PBEsol predicts that YScO3 (space group R-3c) has an energy relative to the R-3 structure of 51.07 meV/atom.
PBEsol predicts that RhCo11 (space group Pmm2) ((100) plane strained biaxially by +1.5%) has a density of states within about 0.4 eV of the Fermi level of 1.062 states/eV per atom, a spin polarisation near the Fermi level of -42.40 %, a largest spin moment on one atom of 1.680 μB, an energy relative to the unstrained cell of 6.083 meV/atom and a mean in-plane stress, positive in tension of 6.296 GPa.
PBE gives Ta2ZnSn (space group Pmmm) (-0.8% biaxial strain in the (001) plane) a lowest optical phonon at the zone centre (negative if imaginary) of -37.60 cm⁻¹.
PBEsol predicts that InGa4Al3Sb8 (space group R3m) (under 4 GPa) has a change in volume of -6.492 %.
HSE06@PBE gives BaPbSn2O6 (space group Pmm2) (under 16 GPa) a theoretical smallest direct gap of 4.313 eV.
PBE+D4 gives InAlNSb (space group P3m1) a formation energy of -0.02 eV/atom.
PBE predicts that In2GaAlO6 (space group P-6m2) (under 6 GPa) (remark: without LO-TO splitting) has a highest zone-center phonon frequency of 731 cm-1.
revPBE+D3(BJ) gives SrHgPBr (space group Pmm2) (+2% uniaxial strain along [010]) a volume of 29.0 Å³/atom.
MEAM (force field) predicts that MnFeCo4Ni2 (space group P3m1) (+2% biaxial strain in the (0001) plane) has a volume of 11.5 Å³/atom.
HSE06 predicts that YAl3Ga2N6 (space group P3m1) has a theoretical smallest direct gap of 2.219 eV.
PBEsol gives PbB2GeO6 (space group R-3) (-1.5% biaxial strain in the (0001) plane) an energy relative to the unstrained cell of 4.190 meV/atom and a mean in-plane stress, positive in tension of -3.869 GPa.
PBEsol predicts that Ge3SiO8 (space group C2/m) (+1.5% uniaxial deformation along [100]) has a lattice constant a of 8.855 Å, a lattice constant b of 5.658 Å, a lattice constant c of 4.348 Å, a density of 5.702 g/cm³, a mean distance to the nearest neighbour of 1.829 Å and a shortest distance from O to its first shell of neighbours of 1.786 Å.
PBEsol predicts that Ba2TiSnO6 (space group P4/mmm) ((001) plane strained biaxially by +1.6%) has a theoretical smallest direct gap of 2.808 eV.
WC predicts that Al6N5P (space group Cm) has a theoretical band gap of 0.62 eV.
PET-OMAD-S (machine-learned potential) gives PtZnAl4 (space group I422) (+0.8% uniaxial deformation along [001]) a volume of 15.9 Å³/atom.
revPBE gives TaPtS2Se2 (space group P-3m1) a density of states within about 0.2 eV of the Fermi level of 0.338 states/eV per atom.
SevenNet-l3i5 (machine-learned potential) predicts that Y2LuScO6 (space group P-6m2) has an elastic constant C44 of 73.05 GPa, a Poisson's ratio (Hill average) of 0.308, a longitudinal speed of sound in a polycrystal of 6.369 km/s, a transverse speed of sound in a polycrystal of 3.355 km/s and an elastic Debye temperature of 459.6 K.
HSE06@PBE gives Cs2Au2Br5Cl (space group Fmm2) ((001) plane strained biaxially by +1.5%) a theoretical smallest direct gap of 1.465 eV.
PBE predicts that Pb2TiSnO6 (space group P4/mmm) (under 12 GPa) has a theoretical band gap of 2.38 eV.
PBEsol predicts that Al5P4As (space group I-4) has a volume of 20.9 Å³/atom.
PET-OMat-S (machine-learned potential) gives HfMoN2 (space group P-3m1) a lowest optical phonon at the zone centre (negative if imaginary) of 134.8 cm⁻¹.
PBE gives SnSi3C2Ge2 (space group Cm) a lattice constant a of 16.31 Å, a lattice constant b of 3.057 Å, a lattice constant c of 5.304 Å, a density of 4.705 g/cm³, a mean distance to the nearest neighbour of 2.089 Å and a β of the conventional cell of 96.59 °.
PBEsol gives SrAlGeH (space group P3m1) (remark: without LO-TO splitting) a highest zone-center phonon frequency of 1209 cm-1. When it is measured, the highest zone-centre phonon is 1220 cm⁻¹ (powder, FT-IR absorption in a KBr pellet).
WC gives PbGe (space group F-43m) a density of states within about 0.2 eV of the Fermi level of 0.208 states/eV per atom and a mean Fermi velocity of 8.098 10⁵ m/s.
PBE+U predicts that Sr2Fe7F18 (space group P-1) has a net magnetic moment of 0.15 μB/atom.
WC gives Sn3As2 (space group Pn-3m) (remark: doubtful: the k-mesh, or the interpolation on it, may be too coarse) a density of states within about 0.2 eV of the Fermi level of 0.269 states/eV per atom.
PBE predicts that TaV2N3 (space group P-3m1) has a density of states within about 0.2 eV of the Fermi level of 0.714 states/eV per atom.
LDA gives zinc(II) selenide (ZnSe) (space group Fm-3m) a density of states within about 0.2 eV of the Fermi level of 0.296 states/eV per atom, a mean Fermi velocity of 5.366 10⁵ m/s and an energy relative to the zinc blende structure of 263.9 meV/atom.
PET-MAD-S 1.6 (machine-learned potential) gives Mg2MoN2Br (space group P-6m2) a volume of 13.6 Å³/atom.
PBEsol predicts that BiRuSc2O6 (space group R3) (at 5 GPa) has a volume of 12.0 Å³/atom.
PBE predicts that LaPb2NbO6 (space group Amm2) ((001) plane strained biaxially by +1.5%) has a volume of 18.8 Å³/atom.
PET-OMat-S (machine-learned potential) predicts that Mg2Pt (space group P6222) (+2% biaxial strain in the (10-10) plane) has a volume of 19.7 Å³/atom.